Computed values

DFT (r2SCAN) run on Cu₃Ni (space group Pmm2, #25) finished: mass per unit volume = 9.284 g/cm3, average nearest-neighbour interatomic distance = 2.482 Å, a = 2.516 Å, cell length b = 4.113 Å, cell length c = 4.309 Å, avg. NN distance at the Ni site (12 neighbors) = 2.506 Å
DFT (r2SCAN) run on CuGe₃La (space group I4mm, #107) finished: mass per unit volume = 7.086 g/cm3, average nearest-neighbour interatomic distance = 2.614 Å, a = 4.578 Å, cell length c = 9.399 Å, avg. NN distance at the Cu site (5 neighbors) = 2.477 Å
DFT (r2SCAN) run on Hg₂MgTe₃ (space group Imm2, #44) finished: mass per unit volume = 6.411 g/cm3, average nearest-neighbour interatomic distance = 2.812 Å, a = 4.640 Å, cell length b = 13.86 Å, cell length c = 6.514 Å, avg. NN distance at the Mg site (4 neighbors) = 2.798 Å
DFT (r2SCAN) run on Br₂Cl₄Rb₂Ti (space group I4/mmm, #139) finished: mass per unit volume = 3.244 g/cm3, average nearest-neighbour interatomic distance = 2.667 Å, a = 7.216 Å, cell length c = 10.23 Å, mean Br NN distance = 2.531 Å, mean Cl NN distance = 2.345 Å
DFT (PBEsol) run on AuCuGe₂La₂ (space group P3m1, #156) finished: mass per unit volume = 8.544 g/cm3, average nearest-neighbour interatomic distance = 2.742 Å, a = 4.396 Å, cell length c = 7.940 Å, avg. NN distance at the La site (14 neighbors) = 3.331 Å
DFT (r2SCAN) run on Cu₂InY₂ (space group Immm, #71) finished: mass per unit volume = 6.602 g/cm3, average nearest-neighbour interatomic distance = 2.716 Å, a = 4.347 Å, cell length b = 5.800 Å, cell length c = 8.375 Å, avg. NN distance at the Cu site (10 neighbors) = 2.938 Å
DFT (r2SCAN) run on ordered AlSe₀.₅S₀.₅ (space group Pmn2₁, #31) finished: mass per unit volume = 2.753 g/cm3, average nearest-neighbour interatomic distance = 2.338 Å, a = 3.726 Å, cell length b = 5.719 Å, cell length c = 9.339 Å, avg. NN distance at the Al site (4 neighbors) = 2.424 Å
DFT (r2SCAN) run on Nb2S5 (space group C2/c) finished: mass per unit volume = 3.566 g/cm3, average nearest-neighbour interatomic distance = 2.278 Å, a = 15.25 Å, cell length b = 6.380 Å, cell length c = 6.943 Å, β angle of the conventional unit cell = 107.4 degrees
DFT (r2SCAN) run on CHf₂InZr (space group P4/mmm, #123) finished: mass per unit volume = 10.32 g/cm3, average nearest-neighbour interatomic distance = 2.441 Å, a = 4.492 Å, cell length c = 4.584 Å, avg. NN distance at the Zr site (2 neighbors) = 2.292 Å
r2SCAN+D3(BJ) run on ordered Sr₂TeBr₀.₅Cl₁.₅ (space group Cm, #8) finished: mass per unit volume = 4.052 g/cm3, average nearest-neighbour interatomic distance = 3.039 Å, a = 18.25 Å, cell length b = 4.800 Å, cell length c = 8.323 Å, β angle of the conventional unit cell = 117.1 degrees
DFT (r2SCAN) run on TlHCl (space group I4/mmm) finished: mass per unit volume = 4.551 g/cm3, a = 4.417 Å, avg. NN distance at the Tl site (5 neighbors) = 3.125 Å
HSE06+D3 run on CO₂ (carbon dioxide) (space group R3̄m, #166) finished: mass per unit volume = 1.578 g/cm3, average nearest-neighbour interatomic distance = 1.163 Å, d_min(C–first shell) = 1.163 Å, distance from C to its farthest first-shell neighbor = 1.163 Å; vs experimental value: CO2 (solid, Pa-3): density = 1.56 g/cm³ (solid)
DFT (r2SCAN) run on NbMoCo6 (space group P4/mmm) finished: mass per unit volume = 9.519 g/cm3, average nearest-neighbour interatomic distance = 2.526 Å, a = 3.634 Å, cell length c = 7.164 Å, avg. NN distance at the Co site (12 neighbors) = 2.558 Å
DFT (r2SCAN) run on CuTe₄V₂ (space group C2/m, #12) finished: mass per unit volume = 6.782 g/cm3, average nearest-neighbour interatomic distance = 2.701 Å, a = 14.12 Å, cell length b = 3.966 Å, cell length c = 6.707 Å, β angle of the conventional unit cell = 118.2 degrees
DFT (r2SCAN) run on BaClO₂Sb (space group Cmcm, #63) finished: mass per unit volume = 5.148 g/cm3, average nearest-neighbour interatomic distance = 2.430 Å, a = 5.880 Å, cell length b = 12.93 Å, cell length c = 5.543 Å, mean nearest-neighbour (NN) distance of barium for a coordination number of 4 = 2.726 Å; vs experimental value: a = 5.849, b = 12.793, c = 5.514 Å (crystal structure determination, on the paper's own axes)
DFT (PBEsol) run on GdOs₂Si₂ (space group I4/mmm, #139) finished: mass per unit volume = 11.93 g/cm3, average nearest-neighbour interatomic distance = 2.540 Å, a = 4.121 Å, cell length c = 9.734 Å, avg. NN distance at the Gd site (16 neighbors) = 3.177 Å
r2SCAN+D3(BJ) run on STa₃Te (space group Cmcm, #63) finished: mass per unit volume = 11.32 g/cm3, average nearest-neighbour interatomic distance = 2.618 Å, a = 4.737 Å, cell length b = 18.28 Å, cell length c = 4.763 Å, mean nearest-neighbour (NN) distance of tellurium for a coordination number of 5 = 2.935 Å
DFT (r2SCAN) run on D03 Mg3Y (space group Fm-3m) finished: mass per unit volume = 2.748 g/cm3, average nearest-neighbour interatomic distance = 3.167 Å, a = 7.314 Å, avg. NN distance at the Y site (8 neighbors) = 3.167 Å
DFT (r2SCAN) run on Ruddlesden-Popper Ba2ZrO4 (space group I4/mmm) finished: mass per unit volume = 6.018 g/cm3, average nearest-neighbour interatomic distance = 2.257 Å, a = 4.196 Å, cell length c = 13.47 Å, avg. NN distance at the Zr site (6 neighbors) = 2.105 Å; vs experimental value: a = 4.205, c = 13.587 Å (diffraction)
DFT (r2SCAN) run on Hf₂Pd₃Zn₆Zr (space group Imm2, #44) finished: mass per unit volume = 10.11 g/cm3, average nearest-neighbour interatomic distance = 2.730 Å, a = 4.472 Å, cell length b = 13.43 Å, cell length c = 6.346 Å, avg. NN distance at the Hf site (8 neighbors) = 2.733 Å
DFT (r2SCAN) run on ordered NbTiGe₀.₅Si₀.₅ (space group P4mm, #99) finished: mass per unit volume = 6.603 g/cm3, average nearest-neighbour interatomic distance = 2.624 Å, a = 3.627 Å, cell length c = 7.307 Å, avg. NN distance at the Nb site (5 neighbors) = 2.676 Å
hybrid DFT (HSE06) run on GaIn₃LuN₅ (space group R3m, #160) finished: mass per unit volume = 7.337 g/cm3, average nearest-neighbour interatomic distance = 2.099 Å, a = 3.480 Å, cell length c = 42.68 Å, avg. NN distance at the Lu site (4 neighbors) = 2.170 Å
DFT (r2SCAN) run on CdZn3TeS3 (space group Amm2) finished: mass per unit volume = 4.777 g/cm3, average nearest-neighbour interatomic distance = 2.430 Å, a = 3.999 Å, cell length b = 8.134 Å, cell length c = 11.38 Å, mean nearest-neighbour (NN) distance of sulfur for a coordination number of 4 = 2.426 Å
r2SCAN+rVV10 run on Pb₂SSb₂Te₄ (space group R3m, #160) finished: mass per unit volume = 6.843 g/cm3, average nearest-neighbour interatomic distance = 2.972 Å, a = 4.300 Å, cell length c = 54.57 Å, avg. NN distance at the Sb site (6 neighbors) = 3.091 Å
DFT (r2SCAN) run on NbV3Fe4Sb4 (space group P-43m) finished: mass per unit volume = 8.135 g/cm3, average nearest-neighbour interatomic distance = 2.503 Å, a = 5.801 Å, mean nearest-neighbour (NN) distance of niobium for a coordination number of 4 = 2.538 Å, mean nearest-neighbour (NN) distance of vanadium for a coordination number of 4 = 2.503 Å
r2SCAN+D3(BJ) run on S₅SeSnTi₂ (space group P3m1, #156) finished: mass per unit volume = 3.994 g/cm3, average nearest-neighbour interatomic distance = 2.481 Å, a = 3.520 Å, cell length c = 17.58 Å, avg. NN distance at the Ti site (6 neighbors) = 2.469 Å
DFT (r2SCAN) run on FrTl2NbSe4 (space group I-42m) finished: mass per unit volume = 6.072 g/cm3, average nearest-neighbour interatomic distance = 2.778 Å, a = 7.996 Å, cell length c = 8.903 Å, mean Se NN distance = 2.410 Å
DFT (r2SCAN) run on AuC₂GaNb₄ (space group P6̄m2, #187) finished: mass per unit volume = 9.336 g/cm3, average nearest-neighbour interatomic distance = 2.350 Å, a = 3.160 Å, cell length c = 13.62 Å, avg. NN distance at the Ga site (12 neighbors) = 2.996 Å
hybrid DFT (HSE06) run on InO₈W₂Y (space group P3̄m1, #164) finished: mass per unit volume = 4.832 g/cm3, average nearest-neighbour interatomic distance = 1.909 Å, a = 6.010 Å, cell length c = 7.683 Å, avg. NN distance at the Y site (6 neighbors) = 2.244 Å
hybrid DFT (HSE06) run on NaAgCdSiTe4 (space group I-4) finished: mass per unit volume = 4.852 g/cm3, average nearest-neighbour interatomic distance = 2.667 Å, a = 6.831 Å, cell length c = 11.47 Å, avg. NN distance at the Cd site (4 neighbors) = 2.853 Å
DFT (r2SCAN) run on Mo₃Nb₄Ru₂ (space group P3̄m1, #164) finished: mass per unit volume = 9.836 g/cm3, average nearest-neighbour interatomic distance = 2.743 Å, a = 4.500 Å, cell length c = 8.295 Å, avg. NN distance at the Ru site (8 neighbors) = 2.753 Å
rVV10 run on Nb2CdCl6 (space group C2/m) finished: mass per unit volume = 4.171 g/cm3, average nearest-neighbour interatomic distance = 2.573 Å, a = 14.31 Å, cell length b = 3.390 Å, cell length c = 8.597 Å, β angle of the conventional unit cell = 102.7 degrees